Crystal & Method & Computed smallest valence-to-conduction band gap at the same k-point [eV] & measured \\
\hline
molybdenum trioxide-II & LDA & 2.392 & MoO3 (orthorhombic alpha-MoO3, Pnma): smallest direct gap 3.2 eV (nanostructure, diffuse reflectance spectroscopy) \\